hexagonal ScRuGe (space group P-62m)
functional: PET-OMat-S (machine-learned potential)
volume: 16.4 Å³/atom

orthorhombic ordered Mg0.75Zn0.25F2 (space group Imm2)
functional: PBEsol
remark: doubtful
hole mass (harmonic mean over directions): 4.667 m_e

wurtzite ZnO
functional: PET-OMAD-S (machine-learned potential)
volume: 11.8 Å³/atom
experimental value: volume 11.80 Å³/atom (diffraction)

orthorhombic TiSiO4 (space group Cmmm)
functional: PBEsol
transverse speed of sound in a polycrystal: 5.935 km/s
elastic Debye temperature: 939.7 K

tetragonal ordered Ga0.5Al0.5Bi (space group P-4m2), +4.5% shear strain between [100] and [001]
functional: SevenNet-0 (machine-learned potential)
remark: without LO-TO splitting
highest zone-center phonon frequency: 257 cm-1

tetragonal Sr2ZrSnO6 (space group I4/m), -1.6% uniaxial strain along [001]
functional: PBEsol
energy relative to the unstrained cell: 3.229 meV/atom
uniaxial stress, positive in tension: -4.732 GPa

monoclinic Li3Ni3MnO8 (space group C2/m)
functional: r²SCAN
largest spin moment on one atom: 2.890 μB

cubic AlSb (space group Fm-3m), on the lattice of InSb
functional: r²SCAN
density of states within about 0.2 eV of the Fermi level: 0.676 states/eV per atom
mean Fermi velocity: 8.246 10⁵ m/s

orthorhombic Pb3HfTi2O9 (space group Cmmm)
functional: PBE
remark: doubtful
mean electron effective mass: 0.71 m_e

rhombohedral ordered Mg0.5Zn0.5O (space group R-3m)
functional: PBEsol
energy relative to the C2/m order: 3.660 meV/atom

orthorhombic WMoIrAg (space group Pmm2)
functional: rSCAN
remark: doubtful: it includes the strain energy of another functional's geometry
formation energy: 0.22 eV/atom

tetragonal Li2ClF (space group P4/mmm), -1.5% uniaxial strain along [100]
functional: GW (G0W0@PBE)
computed band gap: 9.66 eV